DFT results

rhombohedral bismuth selenide (R-3m, No. 166), isolated sheet, 2 ML / r2SCAN / calculated energy band gap 0.73 eV; vs experimental value: Bi2Se3 (tetradymite-type, 2 quintuple layers, R-3m): optical gap 0.8 eV (few layers, film, 2 layers, optical absorption)
WS2 (tungsten disulfide) (P6_3/mmc, No. 194), isolated sheet, 4 ML / HSE06@PBE / calculated energy band gap 1.53 eV; vs experimental value: WS2 (P63/mmc): band gap 2.14 eV (film, 1 layer)
Ge2 Sb2 Se5 (P-3m1, No. 164), isolated sheet, 1 monolayer / LDA (VWN) / calculated energy band gap 0.52 eV
LiAlO2 (P41212) / PBEsol / calculated energy band gap 4.63 eV
rutile (titanium dioxide), (101) face, 9.9-Å-thick slab / AM05 / calculated energy band gap 2.11 eV; vs experimental value: bulk TiO2 (rutile, P42/mnm): band gap 3.0 eV (bulk)
B2 V3 (P4/mbm, No. 127), (100) face, 8.6-Å-thick slab / PBE / calculated energy band gap 0.00 eV; vs experimental value: bulk B2 V3 (P4/mbm): band gap 0 eV (metallic, no gap)
Mg5 Se2 Te3 (C2/m, No. 12), (100) face, 18.3-Å-thick slab / PBE0@PBE / calculated energy band gap 2.55 eV
t-zirconia, (100) face, 7.2-Å-thick slab / r²SCAN+rVV10 / calculated energy band gap 3.96 eV; vs experimental value: bulk ZrO2 (tetragonal, P42/nmc): band gap 5.8 eV
CdI2-type magnesium iodide (P-3m1, No. 164) / r²SCAN+D3(BJ) / calculated energy band gap 4.08 eV
Mg3 S1 Se3 Zn1 (Cm, No. 8) / HSE06@PBE / calculated energy band gap 3.18 eV
Al1 N4 Sc1 Y2 (R-3m, No. 166), (11-20) face, 6.6-Å-thick slab / PBE / calculated energy band gap 1.30 eV
alpha-sodium azide, (100) face, 14.8-Å-thick slab / optB86b-vdW / calculated energy band gap 4.05 eV